Calculated properties

formula & space group & method & calculated width of the largest electronic gap close to E$_{F}$ [eV] & calculated E$_{LUMO}$ − E$_{HOMO}$ [eV] & experiment \\
\hline
2H beta-gallium selenide & - & r²SCAN+D3(BJ) & 1.481 & 1.481 & band gap = 2.0 eV \\
Pd2Te2SeS & P21 & TASK & 0.256 & 0.256 & - \\